Within r2SCAN meta-GGA, Cl substituting for Te in Cu2CdSiS2Te2 (C2) (1 in 8) is found to have a calculated maximum gap around the Fermi energy of 0.901 eV and a calculated E_gap (HOMO-LUMO) of 0.000 eV. A V_O (q = 0) center (site 1 of 2) in Li₂TaO₃ (C2/m) (36-atom host supercell) was studied in HSE06 hybrid DFT, where its calculated maximum gap around the Fermi energy equals 2.631 eV and its calculated E_gap (HOMO-LUMO) equals 1.325 eV. rutile SnO₂ was studied in DFT (PBEsol), where its calculated maximum gap around the Fermi energy equals 0.918 eV and its calculated E_gap (HOMO-LUMO) equals 0.918 eV. In experiments on SnO2 (P42/mnm), the band gap is 3.6 eV (tetragonal). A Cu_In center in corundum-type In₂O₃ (6.25% Cu-doped) was studied in DFT (PBEsol), where its calculated maximum gap around the Fermi energy equals 0.722 eV and its calculated E_gap (HOMO-LUMO) equals 0.722 eV. In the lab, undoped In2O3 (rhombohedral (corundum-type), from the matched diffraction card and hexagonal indexing, R-3c) shows an optical gap of 3.08 eV (powder, UV-visible absorption). Within r2SCAN meta-GGA, a 2D form of NiBi₂F₈ is found to have a calculated maximum gap around the Fermi energy of 2.748 eV and a calculated E_gap (HOMO-LUMO) of 2.748 eV. A Mo_Bi center (site 2 of 2) in Ca₂Bi₂O₇ (Imma) (1-in-8 replacement) was studied in r2SCAN+rVV10, where its calculated maximum gap around the Fermi energy equals 1.097 eV and its calculated E_gap (HOMO-LUMO) equals 0.000 eV. A Zn_Pb center in pyrite-type PbO₂ (25% Zn-doped) was studied in HSE06 hybrid DFT, where its calculated maximum gap around the Fermi energy equals 0.625 eV, its calculated E_gap (HOMO-LUMO) equals 0.000 eV, its total spin magnetic moment of the cell equals 2.074 μB and its maximum atom-resolved spin moment equals 0.366 μB. Experimentally, undoped PbO2 (β, P42/mnm) has an optical gap of 1.7 eV. A Ge_P center (site 3 of 10) in BaSi₇P₁₀ (P1) (1-in-20 replacement) was studied in HSE06 hybrid DFT, where its calculated maximum gap around the Fermi energy equals 0.773 eV, its calculated E_gap (HOMO-LUMO) equals 0.773 eV, its total spin magnetic moment of the cell equals 1 μB and its maximum atom-resolved spin moment equals 0.292 μB.